DFT results

1. SbSeI [Pnma]: r2SCAN+rVV10 heat of formation -0.4 eV atom⁻¹; vs lab value: formation enthalpy -77.31 kJ/mol (powder, 298 K, electromotive force)
2. wurtzite magnesium monosulfide [P6₃mc]: r²SCAN heat of formation -1.7 eV atom⁻¹; vs lab value: MgS (Fm-3m): formation enthalpy -346 kJ/mol (298.15 K)
3. FeAl2O4 [Imma]: r2SCAN+U heat of formation -2.8 eV atom⁻¹; vs lab value: FeAl2O4 (Fd-3m): formation enthalpy -470 kcal/mol (298 K)
4. PbSnO₄ [I4̄]: r²SCAN heat of formation -1.0 eV atom⁻¹